G0W0@HSE06 gives Br12 Co1 Sc7 [R-3, no. 148] (start: HSE06) a lowest direct HSE06+G0W0 bandgap of 1.06 eV and a difference between the lowest direct and fundamental band gaps (E_dir − E_g) from G₀W₀ on top of HSE06 of 0.03 eV.

G0W0@HSE06 gives sulvanite-type Cu3NbTe4 (start: HSE06) a lowest direct HSE06+G0W0 bandgap of 2.08 eV and a difference between the lowest direct and fundamental band gaps (E_dir − E_g) from G₀W₀ on top of HSE06 of 0.47 eV.

G0W0@HSE06 gives Ba3Zn2P4 [C2/m] (start: HSE06) a lowest direct HSE06+G0W0 bandgap of 0.64 eV and a difference between the lowest direct and fundamental band gaps (E_dir − E_g) from G₀W₀ on top of HSE06 of 0.13 eV.

G0W0@HSE06 gives ordered Hg0.75Cd0.25Te [P-43m, no. 215] (start: HSE06) a lowest direct HSE06+G0W0 bandgap of 0.43 eV and a difference between the lowest direct and fundamental band gaps (E_dir − E_g) from G₀W₀ on top of HSE06 of 0.00 eV.

G0W0@HSE06 gives Th3P4-type Th3As4 (start: HSE06) a lowest direct HSE06+G0W0 bandgap of 0.81 eV and a difference between the lowest direct and fundamental band gaps (E_dir − E_g) from G₀W₀ on top of HSE06 of 0.22 eV. When it is measured, the band gap is 0.43 eV (experimental value quoted from the Gmelin handbook).

G0W0@HSE06 predicts that CuSn12Si16P3 [P1] (start: HSE06) has a lowest direct HSE06+G0W0 bandgap of 0.42 eV and a difference between the lowest direct and fundamental band gaps (E_dir − E_g) from G₀W₀ on top of HSE06 of 0.05 eV.

G0W0@HSE06 predicts that Be1 Cu2 Si1 Te4 [I-4, no. 82] (start: HSE06) has a lowest direct HSE06+G0W0 bandgap of 1.84 eV and a difference between the lowest direct and fundamental band gaps (E_dir − E_g) from G₀W₀ on top of HSE06 of 0.33 eV.

G0W0@HSE06 predicts that ordered Mg0.5Hg0.5SnAs2 [I-4, no. 82] (start: HSE06) has a lowest direct HSE06+G0W0 bandgap of 0.56 eV and a difference between the lowest direct and fundamental band gaps (E_dir − E_g) from G₀W₀ on top of HSE06 of 0.00 eV.

G0W0@HSE06 predicts that zinc-blende CdS [F-43m] (start: HSE06) has a lowest direct HSE06+G0W0 bandgap of 2.66 eV and a difference between the lowest direct and fundamental band gaps (E_dir − E_g) from G₀W₀ on top of HSE06 of 0.00 eV. As measured, it has a band gap of 2.42 eV (sphalerite, 298 K).

G0W0@HSE06 gives In1 Sn1 Te1 [R-3m, no. 166] (start: HSE06) a lowest direct HSE06+G0W0 bandgap of 0.30 eV and a difference between the lowest direct and fundamental band gaps (E_dir − E_g) from G₀W₀ on top of HSE06 of 0.00 eV.

G0W0@HSE06 gives As1 Cd1 Sb1 Sn1 [Cc, no. 9] (start: HSE06) a lowest direct HSE06+G0W0 bandgap of 0.16 eV and a difference between the lowest direct and fundamental band gaps (E_dir − E_g) from G₀W₀ on top of HSE06 of 0.00 eV.

G0W0@HSE06 predicts that Ag2 Cd1 Ge1 Te4 [I-4, no. 82] (start: HSE06) has a lowest direct HSE06+G0W0 bandgap of 1.03 eV and a difference between the lowest direct and fundamental band gaps (E_dir − E_g) from G₀W₀ on top of HSE06 of 0.00 eV.

G0W0@HSE06 gives As4 Se3 [Pnma, no. 62] (start: HSE06) a lowest direct HSE06+G0W0 bandgap of 2.62 eV and a difference between the lowest direct and fundamental band gaps (E_dir − E_g) from G₀W₀ on top of HSE06 of 0.00 eV.

G0W0@HSE06 predicts that Ag1 Al1 O2 [P63/mmc, no. 194] (start: HSE06) has a lowest direct HSE06+G0W0 bandgap of 4.44 eV and a difference between the lowest direct and fundamental band gaps (E_dir − E_g) from G₀W₀ on top of HSE06 of 1.08 eV.

G0W0@HSE06 gives Cd2 O1 Te1 [I-42d, no. 122] (start: HSE06) a lowest direct HSE06+G0W0 bandgap of 0.91 eV and a difference between the lowest direct and fundamental band gaps (E_dir − E_g) from G₀W₀ on top of HSE06 of 0.12 eV.

G0W0@HSE06 predicts that HfTaN3 [Pnma] (start: HSE06) has a lowest direct HSE06+G0W0 bandgap of 0.62 eV and a difference between the lowest direct and fundamental band gaps (E_dir − E_g) from G₀W₀ on top of HSE06 of 0.00 eV.